Calculated properties

At the PBE level, SiGe (P3̄m1, no. 164) (remark: without LO-TO splitting) shows an ω_max(Γ) of 469 cm-1. In the lab, Si0.5Ge0.5 (diamond-type random alloy, Fd-3m) shows a highest zone-centre phonon of 490 cm⁻¹ (film, 300 K, Raman scattering).
According to PBEsol, TiW3 (P2/m) has an average DOS within approximately ±0.2 eV of the Fermi level of 0.849 states/eV per atom.
According to HSE06, a sheet of ScGe₂SbSe₅ (-1.5% biaxial strain in its plane) has a calculated bandgap energy of 0.93 eV.
According to PBEsol, 2H-copper aluminum oxide (at 12 GPa) has a calculated bandgap energy of 2.18 eV.
According to Stillinger-Weber (force field), Zn₄S₃Se (P3m1, no. 156) (at 1.5 GPa) (remark: without LO-TO splitting) has an ω_max(Γ) of 473 cm-1.
At the PBE level, Ni3Ag3Al2 (Pmm2) shows an a of 4.344 Å, a lattice constant b of 5.522 Å, a c lattice constant of 4.735 Å, a density of 8.095 g/cc, a mean NN distance of 2.638 Å and a minimum first-shell distance around Ni of 2.561 Å.
At the r2SCAN+rVV10 level, nickel(II) hexafluoroantimonate (P1̄, no. 2) shows a calculated bandgap energy of 3.19 eV.
According to PBE, marcasite ruthenium diphosphide (remark: without LO-TO splitting) has an ω_max(Γ) of 494 cm-1.
At the optB88-vdW level, HfSSe (C2/m, no. 12) (+1.5% shear strain between [010] and [001]) (remark: doubtful) shows a conduction-band effective mass of 0.46 m0.
According to r2SCAN+rVV10, AlBNSb (P3m1, no. 156) (on the lattice of AlBNAs) (remark: doubtful) has an avg. Fermi velocity vF of 9.103 10⁵ m/s.
According to r2SCAN, Sn₂GeSi₃N₈ (Pm, no. 6) has a minimum first-shell distance around N of 1.733 Å and a longest N–X distance (X = first-shell neighbor) of 2.027 Å.
At the PBE+D3(BJ) level, SbI₂ (I4/mmm, no. 139) shows a density of 6.447 g/cc, a mean NN distance of 3.294 Å, an a of 3.740 Å, a c lattice constant of 13.83 Å and an average distance from the Sb site to its 8 nearest neighbors of 3.294 Å.
According to SevenNet-l3i5 (machine-learned potential), KBiO₂ (R3̄m, no. 166) (remark: without LO-TO splitting) has an ω_max(Γ) of 397 cm-1.
At the PW91 level, HfTi (Pm3̄m, no. 221) shows an average DOS within approximately ±0.2 eV of the Fermi level of 2.144 states/eV per atom and an avg. Fermi velocity vF of 3.048 10⁵ m/s.
According to PBEsol, Ge₃Si₃N₈ (C2, no. 5) (-1% biaxial strain in the (100) plane) has a strain-induced change in total energy of 1.960 meV per atom and a mean in-plane stress σ∥ (positive = tensile) of -2.916 GPa.
According to LDA, wurtzite cadmium selenide has a softest optical mode frequency at q = 0 (negative if unstable) of 31.20 cm-1.
According to revPBE, a sheet of ZrPtS2Se2 (+0.75% uniaxial strain in its plane, at right angles to a shortest lattice vector) has a conduction-band effective mass of 0.50 m0.
At the PBEsol level, lead hafnate (I4/m, no. 87) (+2% biaxial strain in the (001) plane) shows a reciprocal of the direction-averaged inverse hole effective mass of 1.139 m0, a strain-induced change in total energy of 1.631 meV per atom and a mean in-plane stress σ∥ (positive = tensile) of 1.068 GPa.
At the PBEsol+U level, LiMn2InTe4 (I-42m) shows a maximum local spin moment of 4.478 μ_B.
At the r2SCAN+rVV10 level, MgNiO₂ (C2/m, no. 12) (+1.5% biaxial strain in the (001) plane) shows a magnetic moment of 0.50 μB/atom.
According to MACE-MPA-0 (machine-learned potential), NdGaGe (P6̄m2, no. 187) (remark: not the ground state; without LO-TO splitting) has an ω_max(Γ) of 251 cm-1.
At the PET-OMat-S (machine-learned potential) level, Ba₂FeSnO₆ (Fm3̄m, no. 225) shows an arithmetic mean of the Voigt and Reuss shear moduli of 62.06 GPa, a Young's modulus E in the Hill approximation of 156.8 GPa, a structural energy difference relative to the P4/mmm form of 7.81 meV per atom, a Poisson's ratio νH in the Hill approximation of 0.264, a vL (polycrystal) of 5.479 km/s and a polycrystalline transverse sound velocity of 3.104 km/s.
At the PBE level, Co₂NCl (P3m1, no. 156) (remark: doubtful) shows a formation energy of 0.06 eV atom⁻¹.
According to PBE, In₁₀GaGe (C2, no. 5) has an average distance from the Ge site to its 12 nearest neighbors of 3.313 Å.